Calculated properties

crystal & space group & system & functional & remark & result & observed \\
\hline
Ga2AlNP2 & I-4m2 & (100) surface, 7.3 Å film & SOGGA & - & electron affinity 4.46 eV & - \\
Pt5Pd3 & R-3m & Au substituting for Pd, 1 in 12 & r2SCAN & - & density of states within about 0.4 eV of the Fermi level 1.505 states/eV per atom & - \\
Ti$_{2}$Sn & P6$_{3}$/mmc, No. 194 & Hf$_{Ti}$ defect (14-fold site), substituted fraction x = 1/24 & HSE06 & - & substitution energy 0.07 eV & - \\
K7TaAs4 & Pmn21 & neutral Kr interstitial, 24-atom cell, from the pure elements & PET-OMat-S (machine-learned potential) & - & formation energy 0.78 eV & - \\
(110)-oriented MgZr$_{3}$Pt$_{2}$PdAl$_{2}$ surface & Amm2, No. 38 & 3.5 Å thick film & r2SCAN & - & mean distance to the nearest neighbour 2.557 Å; distance between the film's outermost nuclei 2.973 Å; shortest distance between two atoms 2.482 Å & - \\
MgSnPAs & Cc, No. 9 & - & PBEsol & doubtful & static dielectric constant 13.3 & - \\
SrCa2MgAu4 & R-3m & (10-10) surface, 7.2 Å film & PBEsol & - & computed band gap 0.00 eV & - \\
(10$\bar{1}$0)-oriented TiCrAs surface & P$\bar{6}$2m, No. 189 & 5.7 Å thick film & PBEsol & - & mean distance to the nearest neighbour 2.469 Å; distance between the film's outermost nuclei 4.101 Å; shortest distance between two atoms 2.380 Å & - \\
(11$\bar{2}$0)-oriented MgLaNi$_{2}$Ga$_{2}$ surface & P$\bar{3}$m1, No. 164 & 4.2 Å thick film & r2SCAN & - & computed band gap 0.00 eV & - \\
Ag3CuAl2 & P3m1 & Zn substituting for Al (site 2 of 2), 1 in 8 & r2SCAN & - & substitution energy -0.06 eV & - \\
(100)-oriented Cd$_{2}$ZnTe$_{3}$ surface & C2, No. 5 & 13.5 Å thick film & bond-order (force field) & - & surface energy 0.63 J/m2 & - \\
Ti$_{4}$PbSn & Amm2, No. 38 & - & r2SCAN & - & volume 18.6 Å³/atom & - \\
Mo$_{2}$Re$_{2}$S$_{5}$Te$_{3}$ & Pm, No. 6 & As$_{S}$ defect (site 4 of 5), substituted fraction x = 1/10 & r²SCAN+rVV10 & - & density of states within about 0.4 eV of the Fermi level 0.378 states/eV per atom & - \\
Sr$_{2}$Pd$_{4}$Zn$_{5}$ & Fmmm, No. 69 & Cd$_{Zn}$ defect (site 3 of 3), substituted fraction x = 1/15 & r2SCAN & - & density of states within about 0.4 eV of the Fermi level 0.338 states/eV per atom & - \\
(11$\bar{2}$0)-oriented CaRu$_{2}$O$_{6}$ surface & P$\bar{3}$1m, No. 162 & 5.2 Å thick film & r²SCAN+D3(BJ) & - & surface energy 0.89 J/m2 & - \\
ilmenite NiTiO$_{3}$ & - & Mn$_{Ti}$ defect, x_Mn = 25% & HSE06 & not the ground state & computed widest gap near the Fermi level 3.506 eV; computed gap between filled and empty levels 3.506 eV; net spin moment of the cell 11 μB & - \\
NiAgAl$_{3}$ & P3m1, No. 156 & - & HSE06 & - & density of states within about 0.4 eV of the Fermi level 0.179 states/eV per atom & - \\
defect chalcopyrite HgAl$_{2}$S$_{4}$ & - & Cd$_{Al}$ defect (site 1 of 2), substituted fraction x = 1/10 & HSE06 & - & substitution energy 3.46 eV & - \\
MgCdHg$_{2}$Te$_{4}$ & R3m, No. 160 & - & PET-OMat-S+D3(BJ) (machine-learned potential) & without LO-TO splitting & highest zone-center phonon frequency 261 cm-1 & - \\
HfTiMo$_{2}$N$_{2}$ & Pm, No. 6 & neutral Ti$_{Hf}$ defect, 24-atom simulation cell, with respect to the elemental phases & r²SCAN+SOC & doubtful: it includes the strain energy of another functional's geometry & formation energy -0.27 eV & - \\
Sr$_{2}$IrZn & R3m, No. 160 & La$_{Sr}$ defect (site 1 of 2), substituted fraction x = 1/14 & PET-OMat-S (machine-learned potential) & - & substitution energy -0.49 eV & - \\
Cd$_{6}$S$_{5}$Se & C222, No. 21 & neutral V$_{Cd}$ defect (next to 4 S), supercell size: 24 atoms & r2SCAN & doubtful: the moment doesn't fit the electron count, so bands are partly filled on this k-mesh & net spin moment of the cell 1.698 μB; largest spin moment on one atom 0.279 μB & - \\
antiferrodistortive SrTiO$_{3}$ & - & H$_{O}$ defect (6-fold site), substituted fraction x = 1/24 & MACE-MPA-0 (machine-learned potential) & - & substitution energy 3.88 eV & - \\
Sc2GeN & P63/mmc & (11-20) surface, 8.0 Å film & LDA & - & work function 2.64 eV & - \\
(10$\bar{1}$0)-oriented Sc$_{3}$Rh$_{2}$In$_{3}$ surface & P$\bar{6}$2m, No. 189 & 6.4 Å thick film & r2SCAN & - & mean distance to the nearest neighbour 2.673 Å; distance between the film's outermost nuclei 5.083 Å; shortest distance between two atoms 2.575 Å & - \\
KNbO$_{3}$ & Pm, No. 6 & Al$_{Nb}$ defect, substituted fraction x = 1/8 & r2SCAN & - & net spin moment of the cell 2 μB; largest spin moment on one atom 0.420 μB & - \\
SrLa$_{2}$ & P$\bar{3}$m1, No. 164 & - & vdW-DF-C09 & - & elastic Debye temperature 139.4 K & - \\
HfAlC$_{2}$ & P4/mmm, No. 123 & Sn$_{Al}$ defect, substituted fraction x = 1/8 & HSE06 & - & density of states within about 0.4 eV of the Fermi level 0.429 states/eV per atom & - \\
WCoPt$_{2}$ & I4/mmm, No. 139 & - & PBEsol & - & formation energy -0.20 eV/atom & - \\
HgO & P3$_{2}$21, No. 154 & Al$_{Hg}$ defect, substituted fraction x = 1/12 & rVV10 & - & computed widest gap near the Fermi level 0.483 eV; computed gap between filled and empty levels 0.000 eV & undoped HgO (Pnma): band gap = 2.2 eV (at an unstated temperature) \\
Sr$_{3}$SiO$_{5}$ & P4/ncc, No. 130 & In$_{Sr}$ defect (6-fold site), substituted fraction x = 1/12 & r2SCAN & - & substitution energy 4.57 eV & - \\
(11$\bar{2}$0)-oriented Hf$_{3}$O surface & P6$_{3}$22, No. 182 & 13.8 Å thick film & PBEsol & - & density of states within about 0.2 eV of the Fermi level 0.708 states/eV per atom & - \\